First-principles data

1. monoclinic Ag2GaAl6(100) (C2/m, monoclinic), thickness t = 16.9 Å: WC (remark: doubtful: it includes the strain energy of another functional's geometry) surface energy per unit area 1.07 J m-2
2. tetragonal Hf2TaRu(110) (P4/mmm, tetragonal), thickness t = 9.1 Å: DFT-r2SCAN work function 4.26 eV
3. CoPtNi2 (I4/mmm), (100) surface, 9.0 Å film: optB86b-vdW (remark: doubtful: it includes the strain energy of another functional's geometry) surface energy per unit area 2.56 J m-2
4. foordite (tin niobate): rev-vdW-DF2 calculated band gap Eg 1.89 eV [experimental value: band gap 2.3 eV]
5. Ni3Si (Pm-3m), V substituting for Ni, 1 in 24: DFT-HSE06 (remark: doubtful: it includes the strain energy of another functional's geometry) substitution energy E_sub -1.21 eV
6. monoclinic Ca2Au3Sn2 (C2/m, monoclinic), neutral calcium antisite on the tin site (13-fold site), 42-atom host supercell: DFT-PBEsol mean density of states in a window of roughly ±0.4 eV centred on EF 0.320 states/eV per atom
7. La3GaO (C2/m), (010) surface, 8.7 Å film: HISS (remark: doubtful: it includes the strain energy of another functional's geometry) surface energy per unit area 0.82 J m-2
8. Nb2AuC (R3m), (11-20) surface, 7.8 Å film: DFT-HSE06 mean density of states in a window of roughly ±0.2 eV centred on EF 0.510 states/eV per atom
9. tetragonal Pt8Au (I4/mmm, tetragonal), neutral gold antisite on the platinum site (next to 1 Au and 11 Pt), Pt-rich case, periodic cell with 27 atoms: AM05 (remark: doubtful: it includes the strain energy of another functional's geometry) ΔEf -0.26 eV
10. tetragonal Ru2Si3 (P-4c2): DFT-PBEsol formation energy -0.67 eV per atom
11. rhombohedral CaTaN2(11-20) (R-3m, rhombohedral), thickness t = 9.4 Å: r2SCAN+SOC mean density of states in a window of roughly ±0.2 eV centred on EF 0.232 states/eV per atom
12. orthorhombic Cs2CaClI3(010) (Immm, orthorhombic), thickness t = 12.1 Å: DFT-r2SCAN calculated band gap Eg 4.55 eV
13. Nb3IrPt2 (P4/mmm), (110) surface, 4.0 Å film: vdW-DF-C09 work function 4.07 eV
14. monoclinic Ga4Se3S (Cm, monoclinic), freestanding sheet, 1 ML: r2SCAN+D3(BJ) ⟨dNN⟩ 2.407 Å, thickness between the outermost atoms 4.798 Å, a-axis lattice constant 3.709 Å, unit-cell edge length b 6.417 Å
15. tetragonal TiV2(110) (I4/mmm, tetragonal), thickness t = 10.7 Å: DFT-PBEsol work function 4.67 eV
16. YScPt (P31m), Ti substituting for Y, 1 in 9: DFT-r2SCAN substitution energy E_sub 1.20 eV
17. trigonal MgScIr2Ga2 (P-3m1, trigonal): PET-OMat-S (machine-learned potential) compression modulus 119 GPa
18. MnSe (P4/nmm), Cl substituting for Se, 1 in 16: DFT-r2SCAN (remark: doubtful) total magnetization of the cell 0.001 μB, maximum local spin moment 4.212 μB
19. tetragonal Ti4ZnAl11 (P4mm, tetragonal), gallium-for-aluminum substitution (site 6 of 7), with 9.09% gallium: DFT-r2SCAN mean density of states in a window of roughly ±0.4 eV centred on EF 0.329 states/eV per atom
20. monoclinic TaSn2S3Se3 (Cm, monoclinic): r2SCAN+D3(BJ) volume 24.0 Å3/atom
21. Sn7GeSi6 (R3m), Pb substituting for Sn (site 6 of 7), 1 in 21: DFT-PBEsol (remark: doubtful: it relaxed to a cell whose proportions differ from the given one's by over 8%) mean density of states in a window of roughly ±0.4 eV centred on EF 0.195 states/eV per atom
22. monoclinic Hf5AlSn2 (C2/c, monoclinic): DFT-HSE06 mean density of states in a window of roughly ±0.4 eV centred on EF 0.612 states/eV per atom
23. MnPt3Sb8 (R-3), neutral Sb vacancy (next to 3 Pt and 1 Sb), 24-atom cell, from the pure elements: PET-OMat-S (machine-learned potential) (remark: not the ground state) ΔEf 2.36 eV
24. magnesium aluminium oxide spinel (Fd-3m, cubic), yttrium-for-magnesium substitution, 1/8 substitution: PET-OMat-S (machine-learned potential) substitution energy E_sub 0.20 eV